First-principles data

We ran r2SCAN+D4 on NaNO2 (Imm2) (remark: the highest of several in any direction) and found that its LO(Γ) frequency is 1387 cm^-1. When TmPO4 (I41/amd) is calculated with rVV10, the elastic modulus C33 is 367 GPa, the elastic modulus C44 is 79.8 GPa and the elastic modulus C66 is 21.2 GPa. When TmPO4 (I41/amd) is measured, the C44 is 67 GPa (zircon, earlier measurement) and the C66 is 16 GPa (zircon, earlier measurement). When orthorhombic BaSm2ZnO5 (Pnma, orthorhombic) is calculated with revPBE, the volume per atom is 15.3 Å^3/atom. In experiments on it, the volume is 14.66 Å³/atom (diffraction). When hexagonal Sc5Si3 (P6_3/mcm, hexagonal) is calculated with MS2, the lattice constant a is 7.875 angstrom and the cell parameter along the c axis is 5.810 angstrom. In the lab, Sc5Si3 (P63/mcm) shows a = 7.861, c = 5.812 Å (cell quoted from ICSD entry 23932). When galenobismutite (PbBi2S4) is calculated with LAK (remark: it relaxed far from the starting structure), the computed smallest direct gap is 1.74 eV. We ran r2SCAN+D3 on monoclinic lithium triniobate (LiNb3O8) (P2_1/c, monoclinic) (remark: of the electrons alone, at long wavelengths) and found that its index of refraction (n) is 2.28 and its n_max − n_min is 0.102. When tetragonal Li2EuGeS4 (I-42m, tetragonal) is calculated with vdW-DF3-opt2, the lattice constant a is 6.512 angstrom and the cell parameter along the c axis is 7.563 angstrom. When it is measured, a = 6.545, c = 7.696 Å. We ran r2SCAN+rVV10 on hexagonal Y5Pb3 (P6_3/mcm, hexagonal) and found that its lattice constant a is 8.999 angstrom and its cell parameter along the c axis is 6.621 angstrom. When gamma-titanium monoaluminide is calculated with LDA, the site-resolved spin magnetic moment of Ti is 0.00 Bohr magnetons. When catangasite (Ca3Ga3TaSi2O14) is calculated with LDA, the elastic modulus C33 is 239 GPa, the elastic modulus C44 is 27.9 GPa and the elastic modulus C66 is 38.3 GPa. Experiment gives it a C33 of 227.3 GPa (296 K, at constant electric field), a C44 of 41.5 GPa (impedance and pulse-echo) and a C66 of 44.2 GPa (langasite type, single crystal, 298 K, resonance-antiresonance). We ran vdW-DF3-opt2 on tetragonal palladium monoselenide (PdSe) (P4_2/mbc, tetragonal) and found that its formation energy from the elements is -0.31 eV atom⁻¹. We ran HSEsol on MgGa2S4 (C2/c) and found that its computed smallest direct gap is 3.23 eV. We ran PBEsol on orthorhombic chromous chloride (CrCl2) (Pnnm, orthorhombic) and found that its volume per atom is 21.6 Å^3/atom. Experiment gives it a volume of 22.88 Å³/atom (diffraction). We ran r2SCAN+D3 on tetragonal Ba2TbNbO6 (I4/m, tetragonal) and found that its ε∞ is 4.47. We ran PBE+D3 on D022 VPt3 and found that its lattice constant a is 3.848 angstrom and its cell parameter along the c axis is 7.830 angstrom. As measured, it has a = 3.839 Å (X-ray powder diffraction). We ran r2SCAN+D3 on orthorhombic I (Cmce) and found that its ε∞ is 10.2. We ran PBE on γ-cuprous iodide (F-43m, cubic) and found that its volume per atom is 28.0 Å^3/atom. In the lab, it shows a volume of 29.08 Å³/atom (diffraction). When orthorhombic copper metagermanate (on the r2SCAN+rVV10 structure) is calculated with HSE06 (remark: on the structure from r²SCAN+rVV10), the ε∞ is 3.50. Measurements on it find an electronic permittivity of 3 (along y). We ran HSE06 on sapphire (aluminium oxide) and found that its ε∞ is 3.04. In experiments on it, the electronic permittivity is 3.1 (single crystal, 300 K). When TiNiSb (F-43m) is calculated with PBE0 (remark: in its own antiferromagnetic order), the magnetization M is 0.00 Bohr magnetons per atom. When L10 iron platinum (P4/mmm, tetragonal) is calculated with vdW-DF2, the lattice constant a is 2.816 angstrom and the cell parameter along the c axis is 3.860 angstrom. In experiments on FePt (P4/mmm), a = 2.722, c = 3.7 Å (diffraction). When Cs2AgSbCl6 double perovskite (Fm-3m) (on the r2SCAN+rVV10 structure) is calculated with an optimally tuned hybrid with spin-orbit coupling, the computed smallest direct gap is 4.11 eV. We ran r2SCAN+D4 on Ni2HfGa (Fm-3m) and found that its formation energy from the elements is -0.55 eV atom⁻¹. We ran RPBE on FeGa3 (P42/mnm) and found that its volume per atom is 16.6 Å^3/atom. In experiments on it, the volume is 16.12 Å³/atom (diffraction).